Computed values

With PBEsol+D3(BJ), we obtain for α-B2O3 (space group P3121) (started as P31) a V/N of 8.5 Å³ per atom. Experiment gives it a volume of 9.05 Å³/atom (diffraction). Calculations on rhombohedral Ni1 S6 Ti3 (space group R-3, #148) (under uniaxial strain of -3% in the [1-100] direction) with PET-OMAD-S (machine-learned potential) yield a V/N of 15.8 Å³ per atom. Experimentally, unstrained Ni1 S6 Ti3 (R-3) has a volume of 16.95 Å³/atom (diffraction). Calculations on orthorhombic Pb2 Se1 Te1 (space group Imma, #74) with MACE-MPA-0 (machine-learned potential) yield a V/N of 32.9 Å³ per atom. With GGA-PBEsol, we obtain for antiperovskite Sc3InN (space group Pm-3m) (at 1.5 GPa) a V/N of 17.0 Å³ per atom. Experiment gives Sc3InN (Pm-3m) at ambient pressure a volume of 17.60 Å³/atom (diffraction). With PET-OMAD-S (machine-learned potential), we obtain for CdHfF6 (space group P4/mmm) (P4/mmm order with 67% unlike pairs) a V/N of 18.9 Å³ per atom. Calculations on C20H20S2 (space group P-1) (at 0.5 GPa) with rVV10 (remark: doubtful: it relaxed to a cell whose proportions differ from the given one's by over 8%) yield a V/N of 9.0 Å³ per atom. Experiment gives C20H20S2 (P-1) at ambient pressure a volume of 10.03 Å³/atom (300 K, diffraction). Calculations on triclinic C6H3I2NTe3 (space group P-1, #2) with r2SCAN+D3(BJ) yield a V/N of 19.6 Å³ per atom. With r²SCAN, we obtain for A15 V3Sn (under uniaxial strain of -3.6% in the [111] direction) a V/N of 15.0 Å³ per atom. Experiment gives unstrained V3Sn (Pm-3n) a volume of 14.99 Å³/atom (diffraction). With r²SCAN, we obtain for cubic Mn4 Pt1 Rh1 (space group F-43m, #216) (remark: not the ground state) a V/N of 12.3 Å³ per atom. Calculations on hexagonal Cu1 Hf1 Sn1 (space group P-62m, #189) with GGA-PBEsol yield a V/N of 18.1 Å³ per atom. With DFT-LDA, we obtain for cubic S1 Sb1 (space group F-43m, #216) a V/N of 30.3 Å³ per atom. Calculations on CsGdTe2 (space group P63/mmc) with r²SCAN yield a V/N of 40.5 Å³ per atom. Calculations on trigonal Al1 B2 N8 Sc5 (space group P3m1, #156) (at p = 3 GPa) with GGA-PBEsol yield a V/N of 11.5 Å³ per atom. With MACE-MPA-0 (machine-learned potential), we obtain for antiperovskite Ca3SnO a V/N of 23.1 Å³ per atom. In experiments on Ca3SnO (Pm-3m), the volume is 22.59 Å³/atom (diffraction). With DFT-LDA, we obtain for tetragonal Hf1 Rb4 S4 (space group I-42m, #121) (at p = 2 GPa) a V/N of 33.3 Å³ per atom. Calculations on orthorhombic Ca1 O5 Si2 (space group Cmcm, #63) with GGA-PBEsol yield a V/N of 12.7 Å³ per atom. Experiment gives Ca1 O5 Si2 (C2/c) a volume of 10.00 Å³/atom (diffraction). With GGA-PBEsol, we obtain for alpha-Ta2C (space group P-3m1, #164) a V/N of 13.6 Å³ per atom. Experiment gives it a volume of 13.77 Å³/atom (293 K, diffraction). With vdW-DF-cx, we obtain for rhombohedral Cd1 S2 Se1 Zn2 (space group R3m, #160) a V/N of 22.7 Å³ per atom. With PET-MAD-S 1.6 (machine-learned potential), we obtain for tetragonal Hg1 S3 Se2 Zn4 (space group I-4m2, #119) a V/N of 22.0 Å³ per atom. Calculations on cubic Sn1 Ta3 (space group Pm-3n, #223) with SG4 yield a V/N of 18.3 Å³ per atom. When it is measured, the volume is 18.36 Å³/atom (diffraction). With PET-MAD-S 1.6 (machine-learned potential), we obtain for Ag4Cd2SnGeS8 (space group Pm) (at 1.5 GPa) a V/N of 23.1 Å³ per atom. With GGA-PBEsol, we obtain for cubic Co1 Ir3 (space group Pm-3m, #221) a V/N of 13.2 Å³ per atom. Calculations on CaO (space group Pm-3m) (at 4 GPa) with AM05 yield a V/N of 11.8 Å³ per atom. When CaO (Fm-3m) at ambient pressure is measured, the volume is 13.92 Å³/atom (298 K, diffraction). With GGA-PBEsol, we obtain for cubic Au2 Ga1 Mn1 (space group Fm-3m, #225) a V/N of 15.8 Å³ per atom.